Simulation summary

With rigid-ion Morse (force field), we obtain for titanium orthosilicate (I-4, #82) (remark: without LO-TO splitting) a highest-frequency Γ mode without LO–TO splitting of 1057 cm^-1. With GGA-PBEsol, we obtain for AlPO4 (I-4) (remark: without LO-TO splitting) a highest-frequency Γ mode without LO–TO splitting of 1093 cm^-1. Calculations on lithium silver chloride (LiAgCl2) (P4/mmm, #123) with GGA-PBEsol (remark: without LO-TO splitting) yield a highest-frequency Γ mode without LO–TO splitting of 227 cm^-1. With GGA-PBEsol, we obtain for barium titanium tin oxide (Ba2TiSnO6) (Fm-3m, #225) (remark: without LO-TO splitting) a highest-frequency Γ mode without LO–TO splitting of 751 cm^-1. Calculations on LaLiSb2O7 (I-4m2, #119) with PET-OMat-S (machine-learned potential) (remark: without LO-TO splitting) yield a highest-frequency Γ mode without LO–TO splitting of 797 cm^-1. Calculations on titanium monosilicide (Cmmm, #65) (-1% uniaxial strain along [100]) with GGA-PBE (remark: without LO-TO splitting) yield a highest-frequency Γ mode without LO–TO splitting of 351 cm^-1. With GGA-PBEsol, we obtain for rock-salt silicon carbide (+2% biaxial strain in the (001) plane) (remark: without LO-TO splitting) a highest-frequency Γ mode without LO–TO splitting of 523 cm^-1. Experimentally, unstrained SiC (3-layer polytype, F-43m) has a highest zone-centre phonon of 795 cm⁻¹ (Raman). Calculations on zinc-blende boron nitride (+3% uniaxial strain along [111], other dimensions held) with DFT-LDA (remark: without LO-TO splitting) yield a highest-frequency Γ mode without LO–TO splitting of 1067 cm^-1. In the lab, unstrained BN (zinc blende (cubic), F-43m) shows a highest zone-centre phonon of 1056 cm⁻¹ (Raman scattering). With r²SCAN, we obtain for rutile molybdenum dioxide (P42/mnm, #136) (remark: without LO-TO splitting) a highest-frequency Γ mode without LO–TO splitting of 605 cm^-1. When MoO2 (monoclinic, P21/c) is measured, the highest zone-centre phonon is 740 cm⁻¹ (film, Raman spectroscopy). With r²SCAN, we obtain for L12 NbRu3 (Pm-3m) (-2.4% biaxial strain in the (001) plane) (remark: without LO-TO splitting) a highest-frequency Γ mode without LO–TO splitting of 217 cm^-1. With Stillinger-Weber (force field), we obtain for CdHgTe2 (P3m1) (-3% uniaxial strain along [11-20], other dimensions held) (remark: without LO-TO splitting) a highest-frequency Γ mode without LO–TO splitting of 203 cm^-1. With GGA-PBEsol, we obtain for barium zirconium tin oxide (Ba2ZrSnO6) (P4/mmm, #123) (+2.4% biaxial strain in the (110) plane) (remark: without LO-TO splitting) a highest-frequency Γ mode without LO–TO splitting of 744 cm^-1. With Stillinger-Weber (force field), we obtain for a 2D slab of MoSSe (-2% biaxial strain in its plane) (remark: without LO-TO splitting) a highest-frequency Γ mode without LO–TO splitting of 489 cm^-1. Calculations on a 2D slab of ZrAsBr with GGA-PBE (remark: without LO-TO splitting) yield a highest-frequency Γ mode without LO–TO splitting of 254 cm^-1. Calculations on GeSi3 (Imm2, #44) (+0.5% biaxial strain in the (010) plane) with SevenNet-0 (machine-learned potential) (remark: without LO-TO splitting) yield a highest-frequency Γ mode without LO–TO splitting of 390 cm^-1. Experiment gives Si0.75Ge0.25 (diamond-type random alloy, Fd-3m) a highest zone-centre phonon of 502 cm⁻¹ (film, 300 K, Raman scattering). With GGA-PBE, we obtain for the Ca-Cd compound CaCd (Pm-3m, #221) (on the lattice of SrCd) (remark: without LO-TO splitting) a highest-frequency Γ mode without LO–TO splitting of 99 cm^-1.